DFT results

GeTe3O8 in Ia-3 by DFT (r2SCAN) => volumetric mass density 5.96 g/cc, decomposition energy (negative if stable) 29 meV atom⁻¹, E_coh per atom 4.01 eV atom⁻¹
(01-12)-oriented Tl3InSb2Te2Se4 surface in P-3m1 by DFT (r2SCAN) => E_surf 0.25 J m⁻²
NbAu4 in I4/m by DFT (r2SCAN) => net magnetic moment μ 0.23 μB per atom
(01-12)-oriented Ni3GeO8 surface in R-3m, no spin by DFT (r2SCAN) (remark: may be polar) => E_surf 1.40 J m⁻²
BiAlSiS4 in Ccce by DFT (r2SCAN) => E_form -0.71 eV atom⁻¹
NdN in P63mc by DFT (r2SCAN) => volume 20.0 A^3/atom [lab value: NdN (Fm-3m): volume 17.18 Å³/atom (diffraction)]
TiO in P-62m by DFT (PBEsol) => E_form -2.71 eV atom⁻¹ [lab value: TiO (cubic, Fm-3m): formation enthalpy -519.7 kJ/mol (298 K)]
Se2S in C2 by DFT (r2SCAN) => volumetric mass density 3.68 g/cc, decomposition energy (negative if stable) 22 meV atom⁻¹, E_coh per atom 2.65 eV atom⁻¹
InS in R-3m by hybrid DFT (HSE06) => theoretical band-gap energy 0.70 eV [lab value: InS (Pnnm): band gap 1.9 eV (single crystal, 300 K, optical measurements)]
zinc-blende GeSi in F-43m, temperature: 300 by Boltzmann equation in PBEsol => average phonon thermal conductivity at 300 K from Boltzmann transport with the PBEsol functional 114.60 W/(m·K), smallest principal value of the PBEsol BTE lattice thermal conductivity tensor at 300 K 114.60 W/(m·K), ratio of κ_ph in the most conductive direction to that in the least conductive (300 K, Boltzmann equation, PBEsol) 1.00, average fractional linewidth Γ/ω at T = 300 K from the phonon BTE with PBEsol force constants 0.18 %, ratio of off-diagonal to total phonon thermal conductivity at 300 K in a PBEsol BTE calculation 0.24 %
Sc15Sb17S48 in P1 by DFT (r2SCAN) => volume 23.0 A^3/atom
AgBe2AlO4 in R-3m by DFT (r2SCAN) => B_0 198 GPa
Ti2ZnAl3 in Cmmm by DFT (r2SCAN) => modulus of elasticity in shear 86 GPa, elastic modulus (E) 207 GPa
Ni2AlB2 in Cmmm by Meep, on r2SCAN => extinction ratio of the wire-grid polariser at a wavelength of 365 nm 24.1 dB, optical transmission through the wire-grid polarizer (WGP) at 365 nm 66 %
W4B3 in Imm2 by DFT (PBEsol) => B_0 346 GPa
half-Heusler TaFeSb in F-43m, temperature: 300 by DFT (r2SCAN) => lattice thermal conductivity along the c axis at 300 K (BTE, r2SCAN) 31.01 W/(m·K) [lab value: thermal conductivity 8.8 W/(m K) (polycrystal, 295 K, laser flash)]
(101)-oriented ZrNb9 surface in P4/m by DFT (r2SCAN) => electron work function 3.70 eV
InGa3Sb4 in I-42m by DFT (r2SCAN) => B_0 51 GPa
La2ZrS5 in Pnma by r2SCAN+rVV10 with the gap of HSE06, with independent particles => largest principal refractive index in the long-wavelength limit 2.89, single-oscillator energy E_0 5.0 eV
HfVSi in P4/nmm by DFT (r2SCAN) => root mean square Fermi velocity 4.86 10⁵ m/s, intraband plasma frequency for a-axis polarisation 4.23 eV, plasma frequency along the b axis 4.23 eV, plasma frequency for light polarized along c 2.83 eV
Ta3PbC2 in R3m by a learned potential, on a structure that the potential relaxed and DFT didn't => volume of the MLFF-optimized structure without DFT optimization 14.19 A^3/atom, MLFF formation energy E_form of the MLFF-optimised structure without DFT re-optimisation -0.416 eV atom⁻¹, ML-potential decomposition energy (negative if stable, structure relaxed by the potential and not by DFT) 200 meV atom⁻¹
MgBeSiO4 in Pnma by DFT (r2SCAN) => electronic part of the relative permittivity (ε_el) 2.80, lowest zone-center optical phonon frequency 37 cm⁻¹, maximum zone-center phonon frequency with LO-TO splitting 1149 cm⁻¹
ZnGa2Te2Se2 in C2, (110) surface by r2SCAN+rVV10 => E_surf 0.52 J m⁻²
TmBiO3 in R3c by PBEsol, with HSE06's band energies => acoustic-phonon resistivity share ρ_ac/ρ for electrons (nearest 5%) 30 %, electron transport relaxation time τ_e 10 fs, best-axis electron mobility from a full-matrix-element calculation 29 cm²/Vs, abs(S) at n_e = 10¹⁸ cm⁻³ (same model) 490 uV/K, electron density-of-states effective mass (HSE06) 1.38 m0, in-plane (basal) mobility of electrons in a uniaxial crystal 26 cm²/Vs
Mn3Al5N8 in P3m1 by DFT (r2SCAN) => E_form -1.09 eV atom⁻¹
La2HPO2 in Cmcm by r2SCAN+D4 => volumetric mass density 5.44 g/cc, decomposition energy (negative if stable) 2 meV atom⁻¹
MgCoRhS4 in Imma by hybrid DFT (HSE06) => theoretical band-gap energy 2.05 eV
ZnMn4N5 in I4/m, compare: mixture by DFT (PBEsol) => PBEsol band gap 0.00 eV
Mg2AuGa8 in P4/mmm by DFT (r2SCAN) => spin polarization of the current (negative for minority spin) 0.00 %, ħω_p (minimum over directions) 6.69 eV, largest principal value of the plasma frequency tensor 7.80 eV, ρλ figure of merit 9.8 10⁻¹⁶ Ω m², (ρλ)_min (best transport axis) 9.1 10⁻¹⁶ Ω m², worst-axis ρλ product 11.4 10⁻¹⁶ Ω m²
MgZn2-type ScTc2 by r2SCAN with the coupling to phonons => electronic heat capacity coefficient γ_el (r2SCAN functional) 20.43 mJ/(mol K²)
In2S3 in Fddd by hybrid DFT (HSE06) => theoretical direct gap E_g^dir 1.93 eV [lab value: In2S3 (β, I41/amd): smallest direct gap 2.0 eV (300 K, optical)]
(0001)-oriented Cs3InV2O8 surface in P-3m1 by DFT (r2SCAN) (remark: may be polar) => E_surf 0.64 J m⁻²